Q: What does PBEsol give for a neutral Ba vacancy in BaSrNCl (R3m) (28-atom cell)?
A: The calculated largest gap near EF is 1.699 eV and the calculated E_gap (HOMO-LUMO) is 0.115 eV.

Q: What does HSE06 give for a neutral Cd vacancy (next to 2 S and 2 Te) in Cd2Hg2STe3 (Pmm2) (32-atom cell)?
A: The calculated largest gap near EF is 0.705 eV and the calculated E_gap (HOMO-LUMO) is 0.000 eV.

Q: What does r2SCAN give for Ba2PN3 (P-1)?
A: The calculated largest gap near EF is 2.228 eV and the calculated E_gap (HOMO-LUMO) is 2.228 eV.

Task: estimate the PBEsol result for F_Cl in a sheet of ZrSe₂Cl₂ (25% F substitution).
Answer: calculated largest gap near EF 1.472 eV and calculated E_gap (HOMO-LUMO) 1.472 eV

Task: estimate the AK13 result for hexagonal BaSn₃O₄ (P-62c).
Answer: calculated largest gap near EF 2.754 eV and calculated E_gap (HOMO-LUMO) 2.754 eV

Task: estimate the r2SCAN result for Si_Hf in cotunnite HfO₂ (Pnma) (1 of 16 replaced).
Answer: calculated largest gap near EF 3.940 eV and calculated E_gap (HOMO-LUMO) 3.940 eV
In experiments on undoped HfO2 (phase not stated), the band gap is 5.55 eV.

Task: estimate the r2SCAN+rVV10 result for trigonal Zr₃SSe₅ (P3m1).
Answer: calculated largest gap near EF 0.645 eV and calculated E_gap (HOMO-LUMO) 0.645 eV

Task: estimate the r2SCAN result for neutral Va_Cd (site 1 of 6) in rhombohedral Cd₆HgSe₇ (R3m) (42-atom simulation cell).
Answer: calculated largest gap near EF 0.600 eV and calculated E_gap (HOMO-LUMO) 0.000 eV

Q: What does HSE06 give for La_Sr (9-fold site) in orthorhombic SrGe₂ (1 of 8 replaced)?
A: The calculated largest gap near EF is 0.288 eV and the calculated E_gap (HOMO-LUMO) is 0.000 eV.

Q: What does PBEsol give for Cl_S (site 3 of 4) in triclinic Rb₂AgAsS₄ (P-1) (1 of 16 replaced) (remark: doubtful)?
A: The calculated largest gap near EF is 0.574 eV.

Task: estimate the SCAN+rVV10 result for orthorhombic MgVO₃ (Cmcm).
Answer: calculated largest gap near EF 1.916 eV and calculated E_gap (HOMO-LUMO) 1.875 eV

Task: estimate the HISS result for Lu_La in orthorhombic LaCN₂F (Cmcm) (1 of 6 replaced).
Answer: calculated largest gap near EF 4.553 eV and calculated E_gap (HOMO-LUMO) 4.553 eV

Q: What does DD-r2SCANH give for Ag2SiSeTe2 (Cm)?
A: The calculated largest gap near EF is 1.228 eV and the calculated E_gap (HOMO-LUMO) is 1.228 eV.

Task: estimate the HSE06+D3(BJ) result for Ge_Sb in tetradymite-type Sb₂SeTe₂ (R-3m) (1 of 14 replaced).
Answer: calculated largest gap near EF 0.399 eV and calculated E_gap (HOMO-LUMO) 0.000 eV
In the lab, undoped Sb2SeTe2 (R-3m) shows a band gap of 0.34 eV (296 K, optical transmission).

Task: estimate the HISS result for Sr2MnAsO6 (I4/m).
Answer: calculated largest gap near EF 1.181 eV, calculated E_gap (HOMO-LUMO) 1.181 eV and max. atomic spin moment ms 3.503 μ_B

Task: estimate the HSE06 result for Bi substituting for Ag in AgAlS2 (P3m1) (1 in 9).
Answer: calculated largest gap near EF 0.719 eV, calculated E_gap (HOMO-LUMO) 0.704 eV, total spin moment ms of the cell 2 μ_B and max. atomic spin moment ms 0.424 μ_B
Experiment gives undoped AgAlS2 (chalcopyrite, I-42d) a band gap of 3.13 eV.

Q: What does TPSSh give for neutral Va_In in tetragonal AgInGeSe₄ (I-4) (35-atom simulation cell) (remark: doubtful)?
A: The calculated largest gap near EF is 0.895 eV.
In experiments on undoped AgInGeSe4 (tetragonal), the band gap is 1.58 eV.

Q: What does HSE06 give for Se_S (3-fold site) in monoclinic K₂SrZn₂S₄ (C2/m) (1 of 24 replaced)?
A: The calculated largest gap near EF is 3.177 eV and the calculated E_gap (HOMO-LUMO) is 3.177 eV.

Task: estimate the HSE06 result for a boron atom occupying a zinc lattice site in a sheet of ZnMoO₄ (sublattice concentration 1/6).
Answer: calculated largest gap near EF 2.743 eV, calculated E_gap (HOMO-LUMO) 1.348 eV, total spin moment ms of the cell 1 μ_B and max. atomic spin moment ms 0.502 μ_B

Q: What does DD-RSH-CAM give for neutral S_Se in monoclinic SnPtS₃Se (Cm) (36-atom simulation cell)?
A: The calculated largest gap near EF is 1.444 eV and the calculated E_gap (HOMO-LUMO) is 1.444 eV.

Q: What does r2SCAN+rVV10 give for Cl_O (next to 4 Mg and 2 Ni) in orthorhombic MgNiO₂ (Pmmm) (1 of 24 replaced)?
A: The calculated largest gap near EF is 2.161 eV and the calculated E_gap (HOMO-LUMO) is 0.000 eV.

Task: estimate the mBJ result for MgGeP2 (I-42d).
Answer: calculated largest gap near EF 2.269 eV and calculated E_gap (HOMO-LUMO) 2.269 eV
In experiments on MgGeP2 (sphalerite, F-43m), the band gap is 2.0 eV.

Task: estimate the r2SCAN+rVV10 result for rhombohedral LiLa₂FeO₆ (R-3) (remark: not the ground state).
Answer: calculated largest gap near EF 1.201 eV and calculated E_gap (HOMO-LUMO) 1.201 eV

Q: What does HSE06 give for a neutral Cs vacancy in CsMg2Cd2As3 (P4mm) (32-atom cell)?
A: The calculated largest gap near EF is 1.648 eV and the calculated E_gap (HOMO-LUMO) is 0.000 eV.